DFT results

formula  space group  case  functional  remark  theoretical smallest direct gap [eV]  experimental value
MgZnO2  P4/mmm  +3% uniaxial strain along [110], other dimensions held  revPBE  -  2.672  MgZnO2 (alloy, P63mc): band gap = 4.5 eV (film)
HfSnS4  P-3m1, #164  -  hybrid DFT (HSE06)  -  2.462  -
GaAlO3  R-3  +0.8% biaxial strain in the (0001) plane  HSE06@PBE  -  5.384  GaAlO3 (alloy, R-3c): band gap = 6.45 eV (film, XPS energy-loss onset)
cubic BaTiO3  -  (001)-plane biaxial strain: -4.5%, cell clamped out of plane  DFT (r2SCAN)  -  2.306  unstrained BaTiO3 (Pm-3m): band gap = 3.41 eV (thermal gap from high-temperature equilibrium conductivity (above 600 C), conductivity minimum vs PO2)
β-Ge3N4  P6_3/m, #176  uniaxial strain ∥ [0001]: -2%  BLYP+D3  -  1.892  -
otavite (CdCO3)  R-3c  +4.5% biaxial strain in the (0001) plane  HSE06@PBE  -  5.122  -
CdI2  -  2D slab  PBE0@PBE  -  4.312  -
vacancy-ordered double perovskite Rb2ZrCl6  Fm-3m, #225  -  HSE06@PBE  -  5.325  -
Hf2ZrTiO8  Pm  -  DFT-PBEsol  -  3.027  -
CdZnO2  R3m  -  HSE06+D3(BJ)  -  1.378  -
ordered Hf0.5Zr0.5S2  Pmmn, #59  -  HSE06@PBE  -  1.762  -
wurtzite BAs  P6_3mc, #186  -  B3LYP  -  3.502  BAs (F-43m): smallest direct gap = 4.12 eV (298 K, ellipsometry)
ordered Ga0.75Al0.25P  Amm2, #38  P = 4.5 GPa  DFT-PBE  -  1.532  -
Y2InN3  P-3m1, #164  uniaxial strain ∥ [0001]: +2%  WC  -  0.734  -
ordered Ge0.5Sn0.5SSe  -  2D slab, uniaxially strained by +1.2% along a shortest lattice vector  HSEsol  -  1.343  -
wurtzite-stannite Cu2CdGeS4  Pmn2_1, #31  -  PBE+D3(BJ)+U  -  0.966  band gap = 2.05 eV (orthorhombic wurtzite-like, quoted from earlier experiment)
GeSi2N4  Pm, #6  -3% strain along the [001] axis, no transverse cell relaxation  HSE06@PBE  -  5.463  -
Ca2ZrSnO6  Fm-3m  -  HSE06@PBE  -  5.442  -
ordered Hf0.25Ti0.75O2  Immm, #71  (001)-plane biaxial strain: +2.25%, cell clamped out of plane  hybrid DFT (HSE06)  -  3.588  -
Mo4S7Se  Pm  +2.25% uniaxial strain along [010], other dimensions held  DFT (LDA)  -  1.294  -
ordered In0.75Ga0.25P0.5As0.5  Pmm2, #25  -  DFT-PBEsol  doubtful: the gap is so narrow that the bands may be crossed or inverted  0.142  -
ordered In0.5Ga0.5P0.5As0.5  Pmm2, #25  under biaxial strain of +1.5% in the (001) plane  hybrid DFT (HSE06)  -  0.824  -
ScTaO4  I4_1md, #109  -  hybrid DFT (HSE06)  -  5.042  -
Cu3TaSe4  P-43m, #215  -  DFT-PBE  -  2.038  -